Simulation summary

GeO8Ti3 in Immm by PBE -> ΔH_f -2.66 eV/atom
As3B3GaSb in Pmm2 by PBEsol -> ΔH_f 0.13 eV/atom
O3SbSr in Pm-3m by LDA -> ΔH_f -2.26 eV/atom
SnGeSeTe in R3m by LDA -> ΔH_f -0.22 eV/atom
In4Se3S in P-6m2 by r2SCAN+D4 (remark: doubtful: it includes the strain energy of another functional's geometry) -> ΔH_f -0.68 eV/atom
ZnGeSi2P4 in I-4 by PET-MAD-S 1.6 (machine-learned potential) (remark: doubtful: it relaxed to a cell whose proportions differ from the given one's by over 8%) -> ΔH_f -0.07 eV/atom
Al3CoTiW in Amm2 by r²SCAN (remark: doubtful: it includes the strain energy of another functional's geometry) -> ΔH_f -0.23 eV/atom
C2HfSi in P3m1 by rev-vdW-DF2 (remark: doubtful: it includes the strain energy of another functional's geometry) -> ΔH_f -0.18 eV/atom
Zn4Sn2SiGeO12 in R3 by PBE -> ΔH_f -1.60 eV/atom
O4SiZr in R-3m by PBEsol -> ΔH_f -2.53 eV/atom [measured: O4SiZr (zircon, I41/amd): formation enthalpy = -2031.5 kJ/mol, or -3.5092 eV/atom (298 K)]
TiSi2O6 in C222 by PBEsol -> ΔH_f -2.93 eV/atom
SSeSn in P3m1 by r2SCAN+rVV10 (remark: doubtful: it includes the strain energy of another functional's geometry) -> ΔH_f -0.51 eV/atom
C3PbSi2 in P3m1 by PBE -> ΔH_f 0.56 eV/atom
CGePbSi in P3m1 by PET-OMAD-S (machine-learned potential) -> ΔH_f 0.67 eV/atom
BaO9Sr2Zr3 in P4/mmm by PBEsol -> ΔH_f -3.38 eV/atom
rubidium lanthanum tantalate (RbLaTa2O7) in P4/mmm by SevenNet-l3i5 (machine-learned potential) -> ΔH_f -2.95 eV/atom
Ge2N4SiZr in I-4 by PBE -> ΔH_f -0.29 eV/atom
wurtzite ZnS in P63mc, started as wurtzite by PBEsol -> ΔH_f -0.81 eV/atom [measured: ZnS (phase not stated): formation enthalpy = -205.6 kJ/mol (298 K)]
Ta2VC3 in Immm by PBEsol -> ΔH_f -0.60 eV/atom
BiPb2NbO6 in Amm2 by MACE-MPA-0 (machine-learned potential) -> ΔH_f -1.77 eV/atom
Cu3Ni4Sn7 in P3m1 by PBEsol -> ΔH_f 0.20 eV/atom
AuBBrN in P3m1 by SevenNet-0 (machine-learned potential) (remark: doubtful: it includes the strain energy of another functional's geometry) -> ΔH_f 0.56 eV/atom
GeSi in R-3m by RPBE (remark: doubtful: it includes the strain energy of another functional's geometry) -> ΔH_f 0.03 eV/atom
GeNi6Pt2Si7 in Pm by LDA (remark: doubtful: it includes the strain energy of another functional's geometry) -> ΔH_f -0.57 eV/atom
TiMoCo4 in F-43m by PET-OMat-S (machine-learned potential) -> ΔH_f -0.12 eV/atom
CuTe in P63/mmc by r²SCAN -> ΔH_f -0.07 eV/atom [measured: CuTe (Pmmn): formation enthalpy = -23.5 kJ/mol (give or take 0.016, at 298 K, from the electromotive force of cells)]
SiSn in F-43m by RPBE (remark: doubtful: it includes the strain energy of another functional's geometry) -> ΔH_f 0.15 eV/atom
FeSi-type RuSi in P213 by AM05 (remark: doubtful: it includes the strain energy of another functional's geometry) -> ΔH_f -0.72 eV/atom [measured: RuSi (phase not stated): formation enthalpy = -84.5 kJ/mol (298 K)]
Ge2TiZr in P4/mmm by PET-OMAD-S (machine-learned potential) -> ΔH_f -0.62 eV/atom
Li3La in Pm-3m by PET-OMat-S (machine-learned potential) -> ΔH_f 0.26 eV/atom
Pt2Si3 in P-3m1 by LAK (remark: doubtful: it includes the strain energy of another functional's geometry) -> ΔH_f -0.22 eV/atom
zinc sulphate (ZnSO4) in F-43m by LDA (remark: doubtful: it includes the strain energy of another functional's geometry) -> ΔH_f -1.65 eV/atom [measured: ZnSO4 (Pnma): formation enthalpy = -983 kJ/mol (powder, standard thermochemical table)]